Calculated properties

Compound & Space group & Case & measured & Method & Magnetic moment [μB per atom] \\
\hline
cubic strontium ferrate(IV) & - & uniaxial strain ∥ [001]: +4.5%, transverse dimensions constant & unstrained SrFeO3 (Pm-3m): saturation moment per atom = 0.7 μB (in a saturating field, 4 K, pulsed-field magnetization along [111]) & r2SCAN & 0.80 \\
Na2NiBr5 & I4mm & - & - & MS1 & 0.12 \\
Ti$_3$NbCu$_2$ intermetallic & P4/mmm & using the Ti$_3$NbPd$_2$ cell parameters & - & LDA & 0.12 \\
Sr$_2$MnO$_2$Cl$_2$ & I4/mmm & uniaxial strain ε = +1.6% along [001] & - & r²SCAN+rVV10 & 0.71 \\